Crystal & Space group & System & lab value & Functional & Remark & Result \\
\hline
ZrS₂ & - & arsenic substitutional on sulfur in a sheet, doped with 12.5% arsenic, biaxially strained in-plane by +1% & - & r2SCAN meta-GGA & - & work function 6.4 eV \\
CuAlNCl & P3m1 & (11-20) surface, 6.5 Å film & - & PBE+D3 & doubtful: it includes the strain energy of another functional's geometry & surface energy σ 1.2 J m-2 \\
Cu & - & (001) slab, ca. 7 Å thick & - & r2SCAN meta-GGA & - & work function 4.5 eV \\
tetragonal PbSiC₂ & P4̄m2, #115 & antimony substitutional on lead, substitution level 1/8 & - & TPSS & doubtful: it includes the strain energy of another functional's geometry & energy of substitution -0.3 eV \\
HfZrS3Te & P3m1 & neutral Zr vacancy, 24-atom cell, from the pure elements & - & optB88-vdW & doubtful: it includes the strain energy of another functional's geometry & energy of formation 4.7 eV \\
trigonal CaPbMg₄S₆O₂₄ & P3̄, #147 & - & - & SevenNet-l3i5 (machine-learned potential) & - & V/N 13 Å³ per atom \\
NiCu₆ & - & (001) slab, film thickness ~8 Å, {311}-oriented with respect to the parent cubic axes, Au in place of the outermost Cu & - & WC & - & average DOS within approximately ±0.2 eV of the Fermi level 0.403 states/eV per atom \\
Mg2Zn3O5 & R3m & neutral O vacancy (site 2 of 5), 30-atom cell, from the pure elements & - & MACE-MPA-0 (machine-learned potential) & - & energy of formation 5.9 eV \\
Ge5C3 & P-43m & - & - & DFT (PBE) & - & formation enthalpy 0.6 eV/atom \\
orthorhombic ordered Ta₀.₇₅Nb₀.₂₅S₂ & Pmm2, #25 & - & - & optB88-vdW & doubtful & average DOS within approximately ±0.4 eV of the Fermi level 0.632 states/eV per atom \\
tetragonal ordered W₀.₂₅Mo₀.₇₅ & P4/mmm, #123 & niobium substitutional on tungsten, 25% Nb-doped, under +1.5% (001) epitaxial strain & - & DFT (PBEsol) & - & average DOS within approximately ±0.4 eV of the Fermi level 0.553 states/eV per atom \\
CuInS2 & P63/mmc & (11-20) surface, 3.9 Å film & CuInS2 (I-42d): ionisation energy 5.05 eV & DFT (PBE) & - & ionization potential 5.8 eV \\
LaYO3 & P3m1 & (11-20) surface, 3.8 Å film & - & PBE0@PBE & - & ionization potential 5.9 eV \\
ScNbB2 & Pmn21 & (100) surface, 4.7 Å film & - & DFT (PBE) & - & average DOS within approximately ±0.2 eV of the Fermi level 0.533 states/eV per atom \\
orthorhombic PtRu₂GaAl₂ & Cmmm, #65 & (100) slab, 8.5 Å thick & - & DFT (PBEsol) & - & density of states at the Fermi level 0.561 states/eV per atom \\
3R graphite (C) & - & 2D slab, 4 layers thick & - & non-SCC DFTB+LJ (tight binding) & doubtful: it includes the strain energy of another functional's geometry & cleavage energy Ecl 0.6 J m-2 \\
orthorhombic AgGaSeS & I2₁2₁2₁, #24 & - & AgGaSeS (alloy, I-42d): band gap 2.33 eV (nanostructure, UV-vis absorption edge extrapolation) & GW (G0W0@PBEsol) & - & calculated energy gap 1.4 eV \\
BiSbTe3 & R3m & sheet, 3 layers & - & DFT-LDA & doubtful & ionization potential 5.0 eV \\
tetragonal Ta₂Si & I4/mcm, #140 & (101) slab, 7.9 Å thick & - & DFT (PBE) & - & average DOS within approximately ±0.2 eV of the Fermi level 0.816 states/eV per atom \\
rock salt RbH & - & (110) slab, 12.6 Å thick & - & DFT-LDA & - & surface energy σ 0.4 J m-2 \\
B2 MgLi & Pm-3m & (110) surface, 4.8 Å film & - & MEAM (force field) & - & surface energy σ 0.5 J m-2 \\
rhombohedral GeSb₂S₂Te₂ & R3m, #160 & 2D slab, 1L & - & HSEsol & doubtful: the step to a band edge, which was taken from another method's bands, may not hold here & ionization potential 4.6 eV \\
rhombohedral YAlO₃ & R3̄c, #167 & (112̄0) slab, 8.0 Å thick & - & r2SCAN meta-GGA & - & ionization potential 6.7 eV \\
monoclinic Cd₅ZnSe₃Te₃ & Cm, #8 & - & - & Stillinger-Weber (force field) & - & bulk elastic modulus 51 GPa \\
hexagonal NbSe₂ & P6₃/mmc, #194 & 2D slab, 3 layers thick & - & DFT (PBE) & - & work function 5.0 eV \\
monoclinic CuP₂ & P2₁/c, #14 & (001) slab, 13.7 Å thick & bulk CuP2 (P21/c): band gap 1.51 eV (optical absorption edge at room temperature) & DFT (PBE) & doubtful: the gap is so narrow that the bands may be crossed or inverted & calculated energy gap 0.1 eV \\
monoclinic Cd₃SSe₂ & Cm, #8 & neutral vacancy on the cadmium sublattice (site 6 of 6), 36-atom supercell, referenced to the pure elements & - & AM05 & doubtful: it includes the strain energy of another functional's geometry & energy of formation 3.5 eV \\
orthorhombic TaWN₂ & Pmm2, #25 & ruthenium substitutional on tantalum (site 2 of 2), substitution level 1/6 & - & r2SCAN meta-GGA & - & average DOS within approximately ±0.4 eV of the Fermi level 0.335 states/eV per atom \\
Zr & Fm-3m & (111) surface, 5.1 Å film & Zr (P63/mmc): work function 4.21 eV (polycrystal, thermionic) & DFT (PBEsol) & - & work function 4.2 eV \\
hexagonal NbP & P6̄m2, #187 & (112̄0) slab, 11.6 Å thick & - & DFT (PBE) & - & work function 4.0 eV \\
RbInS2 & I-42d & (110) surface, 7.8 Å film & - & HSE06@PBE & - & ionization potential 5.6 eV \\
trigonal Cs₂MgTiBr₆ & P3̄m1, #164 & - & - & SCAN & - & calculated energy gap 0.0 eV \\